Cd1 O6 Ru1 Sr2 (space group C2/m, No. 12) was studied in r2SCAN meta-GGA, where its volume equals 13.4 Å³ per atom.
C10H12I8N2Te (space group C2/c, No. 15) was studied in r²SCAN+rVV10, where its volume equals 19.3 Å³ per atom.
Zr6ZnTe2 (space group P-62m) was studied in r2SCAN meta-GGA, where its volume equals 21.8 Å³ per atom.
Within r2SCAN meta-GGA, B7 Cr1 Nb3 (space group Cmcm, No. 63) is found to have a volume of 9.2 Å³ per atom.
YSc2Ni3 (space group P4/mmm) was studied in r2SCAN meta-GGA, where its volume equals 16.7 Å³ per atom.
Ag1 Ba6 Mg5 (space group Cmmm, No. 65) was studied in r2SCAN meta-GGA, where its volume equals 40.5 Å³ per atom.
Within r2SCAN meta-GGA, Al1 Fe14 Zn1 (space group P4/mmm, No. 123) is found to have a volume of 11.9 Å³ per atom.
C12H7Br2N (space group P2_1, No. 4) was studied in r²SCAN+rVV10, where its volume equals 11.3 Å³ per atom. Experimentally, it has a volume of 11.95 Å³/atom (296 K, diffraction).